First-principles data

When B6P (R-3m) is calculated with PBEsol, the static relative permittivity is 7.9.
We ran PBEsol on Ba2CaWO6 (I4/m) (+2.4% biaxial strain in the (110) plane) and found that its static relative permittivity is 31.4.
We ran PBEsol on MgHgZnS3 (P3m1, trigonal) (-0.8% biaxial strain parallel to (0001)) (remark: doubtful) and found that its static relative permittivity is 11.1.
When HfZrS4 (P-3m1) (-1.6% uniaxial strain along [1-100]) is calculated with PBE+D3(BJ), the static relative permittivity is 34.3.
When GaAl2P3 (P3m1, trigonal) is calculated with PBEsol, the static relative permittivity is 11.2.
When AlGaO3 (R32) is calculated with PBEsol, the static relative permittivity is 12.7.
When MgCN2 (R-3m, rhombohedral) is calculated with PBE, the static relative permittivity is 8.8.
Experimentally, AlN (F-43m) has a static permittivity of 8.07 (film, from the ellipsometric dielectric function). When 3C-AlN is calculated with LDA, the static relative permittivity is 8.3.
When RbCdF3 (Pm-3m, cubic) (-1.5% biaxial strain parallel to (110)) is calculated with PBE, the static relative permittivity is 15.2.
In the lab, unstrained GaN (hexagonal, P63mc) shows a static permittivity of 9 (298 K). We ran PBE on wurtzite GaN (P63mc) (+1.5% biaxial strain in the (0001) plane) and found that its static relative permittivity is 11.4.
As measured, unstrained BN (cubic) has a static permittivity of 7.1 (polycrystal, 298 K, hot-pressed compact of crystallites, infrared reflectivity oscillator analysis). When w-BN (P63mc) (+3% uniaxial strain along [0001]) is calculated with PBE+D3(BJ), the static relative permittivity is 7.0.
In the lab, ZrO2 (P42/nmc) shows a static permittivity of 26 (tetragonal, ceramic, 298 K, at 100 kHz). When tetragonal ZrO2 is calculated with PBE, the static relative permittivity is 92.2.